DFT results

Formula	Space group	System	Theory	Remark	Result	measured
GeBi$_2$Se$_4$	-	free-standing 2D crystal	HSE	-	calculated energy band gap 0.37 eV	-
rhombohedral Ga$_4$Mg$_5$Au	R-3m, No. 166	-	PET-MAD-S 1.6 (machine-learned potential)	-	bulk modulus B 55 GPa	-
tetragonal WYO$_4$	I4$_1$/a, No. 88	9 GPa	GGA-PBEsol	-	near-Fermi-level density of states (DOS, window half-width ≈ 0.4 eV) 0.649 states/eV per atom	-
tetragonal ordered Hf$_{0.5}$Zr$_{0.5}$Ga	I-4m2, No. 119	-	PET-MAD-S 1.6 (machine-learned potential)	-	V/N 18.8 Å3/atom	-
rocksalt tantalum monocarbide	Fm-3m, No. 225	-1.2% biaxial strain parallel to (111)	MS-B86bl	-	near-Fermi-level density of states (DOS, window half-width ≈ 0.2 eV) 0.294 states/eV per atom; ⟨v$_F$⟩ 10.07 10⁵ m/s; ΔE vs. the undeformed cell 6.705 meV atom⁻¹; mean in-plane normal stress in the tension-positive convention -8.152 GPa	-
orthorhombic PdIr$_5$	Cmmm, No. 65	-	SevenNet-l3i5 (machine-learned potential)	without LO-TO splitting	highest Γ-point phonon frequency 186 cm-1	-
trigonal Ti$_3$ZrSe$_6$Te$_2$	P3m1, No. 156	-	rev-vdW-DF2	-	calculated energy band gap 0.00 eV	-
Ag5Pd3Al	Imm2	-	OFR2	-	calculated energy band gap 0.00 eV	-
orthorhombic PdHf$_5$	Cmmm, No. 65	uniaxial strain ε = -0.5% along [100]	r²SCAN	-	maximum first-shell bond length around palladium 2.957 Å; average transverse strain 0.153 %	-
C15 Cr$_2$Nb	-	1.5 GPa	mBEEF	-	V/N 13.3 Å3/atom	Cr2Nb (Fd-3m) at ambient pressure: volume = 14.13 Å³/atom (diffraction)
tetragonal NiV$_2$	I4/mmm, No. 139	-	GGA-PBEsol	-	lowest optical phonon frequency at Γ (imaginary shown as negative) 190.5 cm-1	-
GaBN2	P3m1	-	evGW0@r2SCAN	-	calculated energy band gap 5.18 eV	-
cubic Ir$_3$CeB	Pm-3m, No. 221	-	GGA-PBEsol	without LO-TO splitting	highest Γ-point phonon frequency 562 cm-1	-
hexagonal dichromium nitride	-	uniaxial strain ε = +2% along [1-100]	r²SCAN	-	cell length a 4.833 Å; unit-cell edge length c 4.335 Å; density ρ 6.776 g cm⁻³; ⟨d$_{NN}$⟩ 1.917 Å; minimum distance from Cr to its nearest neighbors 1.907 Å; maximum first-shell bond length around chromium 1.949 Å	unstrained Cr2N (hexagonal, P-31m): a = 4.795, c = 4.469 Å, density = 6.51 g/cm³ (theoretical density)
tetragonal GaInCu$_2$Ni$_4$	I4/mmm, No. 139	keeping the Pt$_4$Cu$_2$InGa lattice	GGA-PBEsol	-	magnetic moment 0.00 μ_B/atom	-
Si2CGe	Pmc21	-1.5% biaxial strain in the (100) plane	r2SCAN-L	-	near-Fermi-level density of states (DOS, window half-width ≈ 0.2 eV) 0.055 states/eV per atom; ΔE vs. the undeformed cell 7.126 meV atom⁻¹; mean in-plane normal stress in the tension-positive convention -5.008 GPa	-
SrZnSi2O6	R-3	-	r2SCAN+D3(BJ)-ATM	without LO-TO splitting	highest Γ-point phonon frequency 791 cm-1	-
monoclinic FeCrSr$_4$O$_6$	C2/m, No. 12	uniaxial strain ε = +0.8% along [001]	HSE	-	calculated E$_g$ (direct) 1.817 eV; largest atomic spin magnetic moment 3.598 μ_B	-
tetragonal CdPb$_4$S$_3$Se$_2$	I4/mmm, No. 139	uniaxial strain ε = -2.4% along [001]	HSE	-	average transverse strain 0.257 %	-
FeSi-type manganese monosilicide	-	-	GGA-PBEsol	-	magnetic moment 0.46 μ_B/atom	saturation moment per atom = 0.2 μB (below Curie temperature)
monoclinic Mn$_2$Pd$_3$Co$_4$	C2/m, No. 12	-	PET-OMat-S (machine-learned potential)	without LO-TO splitting	highest Γ-point phonon frequency 243 cm-1	-
orthorhombic Zn$_3$GeS$_4$	Pmm2, No. 25	-	HISS	-	V/N 21.5 Å3/atom	-
hexagonal BaGe$_3$O$_4$	P-62c, No. 190	-	GW (G0W0@HSE06)	-	calculated E$_g$ (direct) 3.701 eV	-
tetragonal AuFe	P4/mmm, No. 123	-	mBEEF	-	near-Fermi-level density of states (DOS, window half-width ≈ 0.2 eV) 0.553 states/eV per atom; ⟨v$_F$⟩ 4.890 10⁵ m/s; degree of spin polarisation around E$_F$ -57.85 %; largest atomic spin magnetic moment 3.146 μ_B	AuFe (P4/mmm): ordered moment = 2.5 μB (film, for Fe)